Calculated properties

- KCO2N5 [P21/c]: r2SCAN heat of formation -0.13 eV/atom
- SnSiO₃ [R3̄], (0001)-oriented surface: r2SCAN+rVV10 ionization potential 5.02 eV
- Mn₃Tm₂Ge₅ [P4/mnc]: r2SCAN density 8.38 g/cm³, formation energy ΔE_cp relative to the most competing phases 44 meV/atom, N(E_F) 0.50 per eV per atom
- Y₂GeSe [R3̄m]: r2SCAN net magnetic moment μ 0.00 μB per atom
- Ca₃Li₂N₆ [P6₃/mcm]: r2SCAN current spin polarisation (positive for majority spin) 18 %, lowest Drude plasma frequency in any crystal direction 1.40 eV, free-carrier plasma frequency along the direction where it is highest 4.11 eV, ρ_0λ 29.3 10⁻¹⁶ Ω m², best-axis ρλ product 12.9 10⁻¹⁶ Ω m², ρλ along the worst axis 93.7 10⁻¹⁶ Ω m²
- benitoite-type TiBaSi₃O₉: Boltzmann equation in r2SCAN ratio of coherence conductivity κ_c to total lattice thermal conductivity κ_L at 300 K (BTE with the r2SCAN functional) 17.00 %, κ_L anisotropy (max/min) at 300 K from the r²SCAN phonon BTE 1.77, lowest directional κ_L at 300 K (r2SCAN, phonon BTE) 2.50 W m-1 K-1, mean phonon Γ/ω (r2SCAN, 300 K) 2.0 %, mean κ_lat at T = 300 K obtained by solving the phonon Boltzmann equation with r2SCAN force constants 3.14 W m-1 K-1
- SmNi2As2 [P4/nmm], (112) surface, no spin: r2SCAN E_vac − E_F 4.12 eV
- Au₁₃Li₃ [Im3̄m], (110)-oriented surface: r2SCAN E_vac − E_F 4.10 eV
- InPd₅P [P4/mmm]: r2SCAN volume per atom 15.5 Å^3/atom
- ordered MgGe₀.₅Si₀.₅N₂ [Pc]: r2SCAN heat of formation -1.05 eV/atom
- GdCa₄Se₅ [I4/m]: r2SCAN net magnetic moment μ 0.00 μB per atom
- CdAg₂SiS₄ [I4̄2m]: strained cells' stresses (r2SCAN) input longitudinal modulus for the AMSET calculation 86 GPa
- Bi₄Na₂O₇ [C2/c]: r2SCAN bulk modulus B_0 18 GPa
- cobalt [Fm3̄m], (111)-oriented surface: r2SCAN E_vac − E_F 5.10 eV [measured: Co (fcc, Fm-3m): work function 5 eV]
- titanite-type CaGe₂O₅ [C2/c]: r2SCANh volume per atom 11.3 Å^3/atom [measured: CaGe2O5 (P1): volume 11.28 Å³/atom (diffraction)]
- RuMg₂Si₂ [C2/m]: r2SCAN+rVV10 net magnetic moment μ 0.00 μB per atom
- AuCu3-type In₃Y [Pm3̄m]: r2SCAN r2SCAN square-wire resistivity ρ (w = 8 nm, T = 300 K, any SOC correction included) 28.4 micro-ohm cm, Drude relaxation time at 300 K (r2SCAN, with any spin-orbit correction) 8.5 fs, phonon-limited electrical resistivity at 77 K from the Ziman formula 2.66 micro-ohm cm, Drude plasma energy at the r2SCAN level, with any correction for the spin-orbit interaction 6.56 eV, relative increase in electron-phonon resistivity with temperature at 300 K in r²SCAN (spin-orbit correction included, if any) 0.347 % per K, r2SCAN electrical resistivity anisotropy ratio (max/min, including any SOC correction) 1.00
- La₅Se₄I [R3̄m]: r2SCAN volume per atom 29.7 Å^3/atom
- Zn₁₂Ni₅Y₂ [R3̄m]: r2SCAN theoretical energy band gap 0.00 eV
- AgMg2InSe4 [Cm]: r2SCAN volume per atom 27.1 Å^3/atom
- potassium tetrafluoropalladate(II) [C2/m], (001)-oriented surface: r2SCAN+rVV10 ionization potential 5.31 eV
- Rh₆Sr₅O₁₈ [Im3̄]: r2SCAN heat of formation -1.57 eV/atom
- thulium vanadate [I4₁/a], (112)-oriented surface: r2SCAN surface energy σ 1.08 J/m^2
- CuNaGe [I4/mmm]: r2SCAN net magnetic moment μ 0.00 μB per atom
- Ge₃P₄ [I4̄2m], temperature: 300: derived from AMSET without the carriers' screening of phonons (r2SCAN's bands fitted to HSE06's, with spin-orbit coupling), and from the phonons' Boltzmann equation (r2SCAN) ZT_max (n-type, T = 600 K, κ_ph scaled from 300 K) 0.13
- Ta₆CoC₃S₆ [C2/m]: r2SCAN shear modulus 82 GPa, Young's modulus E 200 GPa
- ordered Mg₀.₂Zn₀.₈Ag [P4/mmm], (110)-oriented surface: r2SCAN E_vac − E_F 4.45 eV
- SnMnCa₂O₆ [P2₁/c]: r2SCAN+U shear modulus 98 GPa, Young's modulus E 248 GPa
- Ni₂Ta₄C [Fd3̄m]: r2SCAN ratio of the second-largest to the largest principal plasma energy 1, solar-weighted absorptance of a planar surface 46 %, daylight transmittance at a film thickness of 10 nm 21 %, plasmonic figure of merit −ε′/ε″ at 633 nm 0.00, optical reflectance for 633 nm light 52 %, absolute reflectance anisotropy between polarizations at 633 nm 0 points
- In₂CdGeN₄ [I4̄2m]: G0W0 from r2SCAN, before the exciton theoretical QP gap E_g (G₀W₀, no e–h interaction) 1.07 eV
- Bi₄La₂O₉ [C2]: r2SCAN theoretical Kane energy at the minimum direct band gap 0.07 eV
- RuBiO₄ [P2₁/c]: HSE06 theoretical direct band gap 1.45 eV